Formula & Space group & System & Method & Remark & Average volume per atom [Å³/atom] & expt. \\
\hline
W2Re2SSe7 & Pm & - & r2SCAN+D3(BJ) & - & 20 & - \\
Co2PtSi6 & I4/mmm & - & revPBE & - & 14 & - \\
MgGd2Co6Ni3 & R3m & - & PBE+U & - & 14 & - \\
CsPbI2Br & Pmmm & starting from the P21/m structure & revPBE+D3(BJ) & - & 44 & CsPbI2Br (P21/m): volume 48.16 Å³/atom (295 K, diffraction) \\
GeBiInS4 & I-4m2 & pressurized to 2 GPa & PET-OMAD-S (machine-learned potential) & - & 22 & - \\
B2 HfCo & - & - & DFT (LDA) & not the ground state & 15 & volume 15.84 Å³/atom (diffraction) \\
scandium niobium germanide (ScNbGe2) & Pmn21 & - & DFT (PBE) & - & 18 & - \\
hexagonal ZnSe & - & - & SevenNet-0 (machine-learned potential) & - & 24 & volume 22.39 Å³/atom (diffraction) \\
Cd4SSe3 & P3m1 & - & DFT (PBEsol) & - & 27 & - \\
cesium tin bromide (Cs2SnBr6) & Fm-3m & - & WC & - & 35 & - \\
Ru2NiAl3 & Pmmm & +0.75% uniaxial strain along [100] & r2SCAN+rVV10 & - & 13 & - \\
Ge8S3Se5 & C2/m & - & DFT (PBEsol) & - & 21 & - \\
hafnium tantalum tungsten carbide (HfTa2W2C5) & Imm2 & [010] axis strained uniaxially by +1.2% & DFT (r2SCAN) & - & 11 & - \\
BaSrO2 & R-3m & - & MACE-MPA-0 (machine-learned potential) & - & 20 & - \\
InAu3O2 & Pmma & - & MACE-MPA-0 (machine-learned potential) & - & 19 & - \\
Mg4SiGe & P4/mmm & [100] axis strained uniaxially by -1.5% & DFT (PBE) & - & 21 & - \\